| formula | symmetry | lab value | functional | result |
|---|---|---|---|---|
| MgGe4V2O12 | P1 | - | r2SCAN+U | VB1–VB2 splitting in the spin channel of the VBM 0.08 eV |
| Y3Ag2Si4 | C2/m | - | r2SCAN meta-GGA | DOS(EF) 0.34 per eV per atom |
| Hf5TaSi4 | P4/m | - | r2SCAN meta-GGA | total DOS at the Fermi energy calculated with SOC 0.52 per eV per atom; cohesive energy per atom with spin-orbit coupling (SOC) 6.46 eV/atom |
| orthorhombic SiP | - | - | r2SCAN+rVV10 | b-axis electron effective mass 0.41 m0; me* along a 0.44 m0; conduction-band effective mass along c 0.96 m0 |
| KTe2O6 | C2/m | - | r2SCAN meta-GGA | conduction-band effective mass 1.20 m0 |
| RbLuPo2 | R-3m | - | r2SCAN+rVV10 | m*_DOS (electrons) 1.4 m0; effective DOS Nc (T = 300 K) 4e+19 cm⁻³; energy offset of the second conduction band from the first 1.31 eV; mh 0.43 m0; hole density-of-states effective mass 0.88 m0; 300 K effective density of valence-band states NV 2.1e+19 cm⁻³ |
| LiPu2F8 | C2/m | - | HSE06 hybrid DFT | calculated band gap 0.00 eV |
| Na3GaNp3S8 | R-3m | - | r2SCAN meta-GGA | μ0M 0.35 T; P(EF) 100 % |
| Na2PdCl5 | Cmcm | - | r2SCAN+rVV10 | 4d orbital population per Pd atom (occupied states) 8.5; normalized first moment of the occupied Pd 4d projected density of states about EF -3.34 eV; 3p orbital population per Cl atom (occupied states) 5.5; normalized first moment of the occupied Cl 3p projected density of states about EF -2.71 eV |
| YPd2In7 | I4/mmm | - | r2SCAN meta-GGA | 4d orbital population per Y atom (occupied states) 2.4; normalized first moment of the occupied Y 4d projected density of states about EF -2.32 eV; 4d orbital population per Pd atom (occupied states) 9.3; normalized first moment of the occupied Pd 4d projected density of states about EF -3.52 eV; 5s orbital population per In atom (occupied states) 1.1; normalized first moment of the occupied In 5s projected density of states about EF -5.74 eV |
| Y3Au4Si2 | C2/m | - | r2SCAN meta-GGA | nearest-neighbour Au–Si distance 2.47 Å; nearest-neighbour Y–Au distance 3.06 Å |
| Li2V6O15 | C2/m | volume = 11.55 Å³/atom (diffraction) | r2SCAN+U | atomic volume 11.3 Å³/atom |